First-principles data

Q: What does PBEsol give for Si substituting for N (site 5 of 6) in GaAl5N6 [P3m1] (1 in 24)?
A: The unit-cell parameter a is 3.132 Å, the length of lattice vector c is 15.51 Å, the average bond length at the dopant site (4 nearest neighbors) is 2.208 Å and the ΔV/V (per-atom volumes) is 3.278 %.

Q: What does PBE give for Sc2In [No. 194]?
A: The unit-cell parameter a is 5.048 Å, the length of lattice vector c is 6.280 Å, the calculated density is 4.905 g cm⁻³, the average nearest-neighbor distance is 2.990 Å and the minimum distance between any two atoms is 2.915 Å.
In the lab, it shows a = 5.05, c = 6.3 Å (powder).

Task: estimate the PBE result for As_O (site 1 of 4) in SrZrNb2O8 [No. 5] (12.5% As doping).
Answer: unit-cell parameter a 7.474 Å, lattice parameter b 12.08 Å, length of lattice vector c 5.149 Å, average nearest-neighbor distance at the doped site 2.408 Å and ΔV/V (per-atom volumes) 16.05 %

Task: estimate the PBEsol result for Cd substituting for In in InAs [I-4m2] (under -1.5% of biaxial strain in the (001) plane, 12.5% Cd).
Answer: unit-cell parameter a 4.243 Å, length of lattice vector c 6.160 Å, average bond length at the dopant site (4 nearest neighbors) 2.594 Å and ΔV/V (per-atom volumes) -0.425 %

Q: What does rVV10 give for SnGeSe2 [No. 26]?
A: The unit-cell parameter a is 4.088 Å, the lattice parameter b is 4.576 Å, the length of lattice vector c is 11.55 Å, the calculated density is 5.371 g cm⁻³, the average nearest-neighbor distance is 2.668 Å and the average interlayer spacing is 5.773 Å.

Task: estimate the PBEsol result for Ni_Cu in copper chromium disulfide (CuCrS2) [No. 160] (1 in every 7 substituted).
Answer: unit-cell parameter a 3.459 Å, length of lattice vector c 17.98 Å, average bond length at the dopant site (4 nearest neighbors) 2.224 Å and ΔV/V (per-atom volumes) -0.984 %

Task: estimate the r2SCAN result for PbCl2 [Fm-3m].
Answer: unit-cell parameter a 7.001 Å

Q: What does PBEsol give for CoCu [No. 194]?
A: The unit-cell parameter a is 2.455 Å and the length of lattice vector c is 8.317 Å.

Q: What does PBE give for Al substituting for Ge (10-fold site) in MoGeSi [Pmn21] (25% Al)?
A: The unit-cell parameter a is 3.376 Å, the lattice parameter b is 6.252 Å, the length of lattice vector c is 8.596 Å, the average bond length at the dopant site (10 nearest neighbors) is 2.749 Å and the ΔV/V (per-atom volumes) is -0.119 %.

Q: What does PBEsol give for CuAl3 [No. 164]?
A: The unit-cell parameter a is 2.788 Å, the length of lattice vector c is 8.811 Å, the calculated density is 4.045 g cm⁻³, the average nearest-neighbor distance is 2.647 Å and the minimum distance between any two atoms is 2.600 Å.

Task: estimate the r2SCAN result for Sn substituting for Sb (4-fold site) in In3GaAs2Sb2 [Pm] (25% Sn).
Answer: unit-cell parameter a 6.278 Å, lattice parameter b 5.624 Å, length of lattice vector c 6.325 Å, average bond length at the dopant site (4 nearest neighbors) 2.889 Å and ΔV/V (per-atom volumes) -0.312 %

Q: What does PBE give for PbCdSeTe [No. 160]?
A: The unit-cell parameter a is 4.363 Å, the length of lattice vector c is 21.29 Å, the calculated density is 7.467 g cm⁻³, the average nearest-neighbor distance is 3.007 Å and the minimum distance between any two atoms is 2.930 Å.

Task: estimate the r2SCAN result for Al_In in L21 LuAu2In (12.5% Al doping).
Answer: unit-cell parameter a 6.847 Å, average bond length at the dopant site (8 nearest neighbors) 2.790 Å and ΔV/V (per-atom volumes) -1.018 %

Task: estimate the PBEsol result for AlBAs2 [R3m].
Answer: unit-cell parameter a 3.678 Å, length of lattice vector c 18.62 Å, calculated density 4.286 g cm⁻³, average nearest-neighbor distance 2.180 Å and minimum distance between any two atoms 2.072 Å

Q: What does r2SCAN give for Ge7Sn [No. 31]?
A: The unit-cell parameter a is 4.084 Å, the lattice parameter b is 13.47 Å and the length of lattice vector c is 7.075 Å.

Task: estimate the PBEsol result for InGa2AlO6 [No. 146].
Answer: unit-cell parameter a 5.082 Å and length of lattice vector c 13.46 Å

Q: What does PBEsol give for La_Ba in BaMg2Zn2Si3 [No. 115] (1 in every 4 substituted)?
A: The unit-cell parameter a is 4.434 Å, the length of lattice vector c is 8.104 Å, the average bond length at the dopant site (16 nearest neighbors) is 3.360 Å and the ΔV/V (per-atom volumes) is -1.493 %.

Q: What does PBEsol give for Cu_Cd in CdZn3O4 [No. 6] (1 in every 4 substituted)?
A: The unit-cell parameter a is 5.333 Å, the lattice parameter b is 3.258 Å, the length of lattice vector c is 5.754 Å, the average bond length at the dopant site (4 nearest neighbors) is 1.967 Å and the ΔV/V (per-atom volumes) is -2.170 %.

Task: estimate the r2SCAN result for Fe7Ru [No. 187] (remark: doubtful).
Answer: unit-cell parameter a 4.957 Å and length of lattice vector c 3.900 Å

Q: What does PBE give for PtPdNi2Si4 [No. 6]?
A: The unit-cell parameter a is 5.419 Å, the lattice parameter b is 3.462 Å and the length of lattice vector c is 5.885 Å.

Q: What does PBE give for SnSi3O8 [No. 10]?
A: The unit-cell parameter a is 4.351 Å, the lattice parameter b is 2.833 Å, the length of lattice vector c is 8.854 Å, the calculated density is 5.035 g cm⁻³, the average nearest-neighbor distance is 1.828 Å and the average distance d_avg from Sn to the 6 nearest atoms is 2.037 Å.

Task: estimate the PBEsol result for As_P in B8 aluminum phosphide (-0.5% (0001) epitaxial strain, dopant fraction 1/36).
Answer: unit-cell parameter a 3.552 Å, length of lattice vector c 5.786 Å, average bond length at the dopant site (6 nearest neighbors) 2.571 Å and ΔV/V (per-atom volumes) 0.222 %

Q: What does PBE give for Hf_Ti in TiWAl4 [No. 119] (1 in every 4 substituted)?
A: The unit-cell parameter a is 3.972 Å, the length of lattice vector c is 24.03 Å, the average bond length at the dopant site (12 nearest neighbors) is 2.860 Å and the ΔV/V (per-atom volumes) is 1.624 %.

Task: estimate the PBE result for As substituting for Si (next to 3 Ni and 6 Pd) in Pd3Ni3GeSi2 [P3] (1 in 6).
Answer: unit-cell parameter a 6.208 Å, length of lattice vector c 3.573 Å, average bond length at the dopant site (9 nearest neighbors) 2.543 Å and ΔV/V (per-atom volumes) 1.038 %

Task: estimate the LDA result for Zn_Ag in fcc silver (1 in every 27 substituted).
Answer: unit-cell parameter a 3.996 Å, average bond length at the dopant site (12 nearest neighbors) 2.806 Å and ΔV/V (per-atom volumes) -0.495 %

Q: What does PBEsol give for SnSi7C8 [No. 6]?
A: The unit-cell parameter a is 5.447 Å, the lattice parameter b is 3.141 Å and the length of lattice vector c is 10.30 Å.

Task: estimate the PBEsol result for Cd substituting for Ag (site 2 of 3) in AuAg5 [P-3m1] (1 in 20).
Answer: unit-cell parameter a 2.877 Å, length of lattice vector c 14.08 Å, average bond length at the dopant site (12 nearest neighbors) 2.886 Å and ΔV/V (per-atom volumes) 0.647 %

Task: estimate the PBE result for delafossite silver aluminate [No. 166].
Answer: unit-cell parameter a 2.912 Å and length of lattice vector c 18.51 Å
In experiments on AgAlO2 (R-3m), a = 2.887, c = 18.316 Å (3-layer polytype, powder XRD).

Task: estimate the r2SCAN result for NaSnSb [No. 186].
Answer: unit-cell parameter a 4.323 Å and length of lattice vector c 11.79 Å

Q: What does PBE give for HfZrSi2O8 [No. 82]?
A: The unit-cell parameter a is 4.759 Å and the length of lattice vector c is 10.57 Å.

Task: estimate the PBE result for C_N (site 1 of 4) in GeSi2N4 [No. 11] (12.5% C doping).
Answer: unit-cell parameter a 7.940 Å, lattice parameter b 2.968 Å, length of lattice vector c 7.986 Å, average bond length at the dopant site (3 nearest neighbors) 1.879 Å and ΔV/V (per-atom volumes) 2.431 %

Task: estimate the PBE result for Cl_O (next to 3 Mg and 3 Zn) in Mg2ZnO3 [No. 164] (1 in every 12 substituted).
Answer: unit-cell parameter a 3.096 Å, length of lattice vector c 7.671 Å, average bond length at the dopant site (6 nearest neighbors) 2.414 Å and ΔV/V (per-atom volumes) 8.320 %